{"compound": "Er₂HfS₅", "space_group": "No. 12", "method": "r2SCAN", "incompressibility [GPa]": 46}
{"compound": "Al2WSiON4", "space_group": "P3m1", "method": "r2SCAN+rVV10", "lattice thermal conductivity along the a axis at 300 K from the Boltzmann transport equation with r2SCAN [W m-1 K-1]": 178.83, "b-axis lattice thermal conductivity at 300 K from the Boltzmann transport equation with r2SCAN [W m-1 K-1]": 178.83, "c-axis phonon thermal conductivity κph at T = 300 K (Boltzmann transport equation, r²SCAN meta-GGA) [W m-1 K-1]": 4.35, "phonon mean free path at which the normalized cumulative κL reaches 0.5 (BTE with r2SCAN, T = 300 K) [nm]": 127.9, "lattice contribution to the thermal conductivity at 300 K (directional average, single isotope per element, r2SCAN + BTE) [W m-1 K-1]": 125.50, "four-phonon scattering rate of heat-carrying phonons normalized to their total rate at 300 K (Boltzmann equation, r2SCAN functional) [%]": 1.3}
{"compound": "Bi₁₄O₁₄(TeO₃)₄TeSe₂", "space_group": "No. 42", "method": "HSE06", "computed minimum direct energy gap [eV]": 1.86}
{"compound": "Y2Si2O7", "space_group": "P21/m", "experiment": "Y2Si2O7 (C2/m): shear modulus = 65 GPa; Y2Si2O7 (beta (type C), C2/m): Young's modulus = 188 GPa (ceramic, 300 K, nanoindentation)", "method": "r2SCAN", "G [GPa]": 63, "Young's modulus (Y) [GPa]": 160}
{"compound": "Ti2VW", "space_group": "F-43m", "method": "r2SCAN", "total magnetic moment per atom [μB per atom]": 0.59}
{"compound": "Rb₄ZnGa₁₂Sb₄P₆", "space_group": "No. 217", "method": "r2SCAN", "total magnetic moment per atom [μB per atom]": 0.00}
{"compound": "Ti₃O₄F", "space_group": "No. 71", "method": "r2SCAN", "remark": "the magnetic order is undecided", "largest atom-resolved magnetic moment [Bohr magnetons]": 0.37, "magnetization [T]": 0.12, "unsigned degree of spin polarisation at EF [%]": 13, "energy gain of the FM state over the most stable alternative spin configuration [meV per magnetic atom]": 0.0}
{"compound": "TiV₂O₆", "space_group": "No. 4", "method": "HSE06, on the structure from r2SCAN+U", "optical dielectric constant": 6.90}
{"compound": "Mg4HfS6", "space_group": "C2/m", "method": "r2SCAN", "total magnetic moment per atom [μB per atom]": 0.00}
{"compound": "Ni2TaBO6", "space_group": "Pnma", "method": "r2SCAN+U", "largest atom-resolved magnetic moment [Bohr magnetons]": 1.69, "magnetization [T]": 0.00, "energy gain of the FM state over the most stable alternative spin configuration [meV per magnetic atom]": -2}
{"compound": "TaNb3C4", "space_group": "Cmmm", "method": "r2SCAN", "electrical resistivity at 300 K [μΩ cm]": 24.3}
{"compound": "CuAu3Ga4Al4", "space_group": "P-43m", "method": "r2SCAN", "total magnetic moment per atom [μB per atom]": 0.00}
{"compound": "CuBO₂", "space_group": "No. 122", "system": "temperature: 300", "method": "Boltzmann equation in the hybrid HSE06", "orientationally averaged κph at T = 300 K from the BTE with HSE06 force constants [W m-1 K-1]": 8.22, "phonon thermal conductivity κph at 300 K in the direction of poorest heat conduction, calculated with HSE06 [W m-1 K-1]": 8.10, "max/min LTC anisotropy at 300 K (DFT-HSE06 + BTE)": 1.03, "mean relative phonon linewidth at 300 K (BTE, HSE06) [%]": 2.96, "ratio of coherences' conductivity κC to total lattice thermal conductivity at 300 K (Boltzmann equation, HSE06) [%]": 6.42}
{"compound": "CsHg₂F₆", "space_group": "No. 225", "method": "r2SCAN, from the Fermi surface", "average unscreened plasma frequency [eV]": 2.82}
{"compound": "Mo₂AlGe₃", "space_group": "No. 5", "method": "r2SCAN", "incompressibility [GPa]": 170}
{"compound": "Hf₃Be₄C₅", "space_group": "No. 166", "method": "r2SCAN", "r2SCAN electron-phonon resistivity at 300 K in the lowest-resistivity direction [μΩ cm]": 39.60}
{"compound": "Sc₃C₄ (110)", "space_group": "No. 123", "method": "r2SCAN", "work function φ [eV]": 2.92}
{"compound": "LaY(BO3)2", "space_group": "P21/c", "system": "temperature: 300, mass of: Y, mass: 175.0", "method": "Boltzmann equation in r2SCAN, with Y's mass set to 175", "phonon mean free path at 50% cumulative lattice thermal conductivity at 300 K (BTE, r2SCAN, one element's mass changed) [nm]": 6.5, "κL along a at 300 K (BTE, r2SCAN, one element's mass modified) [W m-1 K-1]": 1.62, "b-direction κph at 300 K from the Peierls–Boltzmann equation at the r²SCAN level, with one element assigned a different atomic mass [W m-1 K-1]": 1.56, "c-axis lattice thermal conductivity at 300 K from the Boltzmann transport equation in r2SCAN with the atomic mass of one element altered [W m-1 K-1]": 1.38}
{"compound": "LuBO3", "space_group": "Cmcm", "method": "PBE0", "computed energy band gap [eV]": 6.21}
{"compound": "Sc₂Sn₃Te₆", "space_group": "No. 12", "method": "r2SCAN, of the electrons alone, at long wavelengths", "optical birefringence": 0.448, "RI": 4.925}
{"compound": "TiMoRe₂", "space_group": "No. 225", "system": "wavelength: 633, thickness: 10", "method": "PBEsol, for the best-conducting or the mean polarisation", "remark": "above a zero of ε1 at 0.61 eV that is too damped to count", "energy of the lowest-lying plasmon mode for the most conducting or the mean polarization [eV]": 12.65}
{"compound": "CdGaSb₃", "space_group": "No. 33", "method": "r2SCANh", "computed minimum direct energy gap [eV]": 1.40, "computed SOC-corrected band gap [eV]": 1.26, "theoretical density [g/cm³]": 5.54, "E_hull (compound itself excluded from the hull) [meV/atom]": 31}
{"compound": "HfSnO₃", "space_group": "No. 160", "method": "HSE06", "computed minimum direct energy gap [eV]": 3.74, "computed SOC-corrected band gap [eV]": 3.72}
{"compound": "Sc₃O₂S₂", "space_group": "No. 166", "method": "r2SCAN", "ΔEf [eV atom⁻¹]": -2.97}